DFT results

compound & space group & case & theory & V/N [Å^3/atom] & measured \\
\hline
Mo₂ZrN₃ & P-6m2, #187 & - & PET-MAD-S 1.6 (machine-learned potential) & 10.6 & - \\
antifluorite Mg2Sn & Fm-3m & at 3 GPa & PBE & 24.7 & Mg2Sn (Fm-3m) at ambient pressure: volume 25.80 Å³/atom (diffraction) \\
Ga₃InN₄ & P-43m, #215 & - & PBE & 13.0 & - \\
ZrTaC2 & Pmm2 & -2.25% biaxial strain in the (001) plane & PBEsol & 11.4 & - \\